Computed values

With DFT (PBEsol), we obtain for Nb3CAs [Cmcm, no. 63] (lattice parameters set to V3CAs values) a density of electronic states g(E) within roughly 0.2 eV on either side of the Fermi level of 0.429 states/eV per atom, a Hill shear modulus of 151.0 GPa, a VRH Young's modulus of 412.1 GPa, a Hill-averaged Poisson ratio of 0.364, an aggregate compressional wave velocity V_P of 8.266 km s⁻¹ and a transverse sound velocity v_t of the polycrystalline aggregate of 3.819 km s⁻¹.
With DFT (PBEsol), we obtain for Zr4WMn5 [P4/mmm, no. 123] a c13 of 105.3 GPa, a c33 of 318.4 GPa, a c44 of 43.19 GPa, a largest atomic spin magnetic moment of 0.874 Bohr magnetons, a Hill-averaged Poisson ratio of 0.343 and an aggregate compressional wave velocity V_P of 5.423 km s⁻¹.
Calculations on Au2CdGeSe2Te2 [Fmm2, no. 42] with PET-OMAD-S (machine-learned potential) yield a Hill shear modulus of 13.44 GPa, a VRH Young's modulus of 37.34 GPa, a Hill-averaged Poisson ratio of 0.389, an aggregate compressional wave velocity V_P of 3.183 km s⁻¹, a transverse sound velocity v_t of the polycrystalline aggregate of 1.357 km s⁻¹ and a Θ_D (elastic) of 150.0 K.
With hybrid DFT (HSE06), we obtain for MgCu2SiSSe3 [Cm] (-1.6% biaxial strain in the (001) plane) an average volume per atom of 21.1 Å³/atom.
Calculations on La4IrSeS2 [P2/m, no. 10] with hybrid DFT (HSE06) yield a calculated electronic band gap of 0.00 eV.
With DFT (PBEsol), we obtain for ZrTi2VC4 [C2/m] (-1.2% biaxial strain in the (001) plane) a strain-induced change in total energy of 5.727 meV/atom and an average in-plane stress (tensile positive) of -7.324 GPa.
Calculations on Mo2Cu3Ni3 [P-6m2, no. 187] with DFT (PBEsol) yield a density of electronic states g(E) within roughly 0.2 eV on either side of the Fermi level of 1.297 states/eV per atom.
Calculations on In5Ga3Se7S [P3m1] with r²SCAN-L yield a directional harmonic mean hole mass ⟨1/m_h*⟩⁻¹ of 0.381 m0.
Calculations on HfAu4Ag [C2/m] with vdW-DF-cx (remark: doubtful: it includes the strain energy of another functional's geometry) yield an enthalpy of formation of -0.32 eV/atom.
Calculations on Rb3O4F [I4/mmm, no. 139] with SevenNet-0 (machine-learned potential) yield a Hill shear modulus of 10.19 GPa, a VRH Young's modulus of 26.03 GPa, a c11 of 35.02 GPa, a c12 of 15.65 GPa, a c13 of 8.31 GPa and a c33 of 40.28 GPa.
With DFT (r2SCAN), we obtain for ZrTa2Fe3 [P4/mmm, no. 123] (NSP calculation) a density of electronic states g(E) within roughly 0.4 eV on either side of the Fermi level of 0.879 states/eV per atom and a ΔE relative to the FM-initialized calculation of 244.1 meV per Fe atom.
With DFT (PBEsol), we obtain for zinc metagermanate ilmenite (strained +4.5% in shear between [1-100] and [0001]) an electron effective mass of 0.23 m0.
With hybrid DFT (HSE06), we obtain for Sr2UNiO6 [Fm-3m] a largest atomic spin magnetic moment of 1.667 Bohr magnetons.
Calculations on orthorhombic tantalum(V) nitride with DFT (PBEsol) yield an average volume per atom of 12.7 Å³/atom. Experimentally, it has a volume of 12.73 Å³/atom (diffraction).
With HSE06+D3(BJ), we obtain for C8H6N2S6 [P2_1/c, no. 14] an electron effective mass of 0.78 m0.
With r²SCAN+rVV10, we obtain for NbRu2Co [Pmm2, no. 25] an average volume per atom of 13.5 Å³/atom.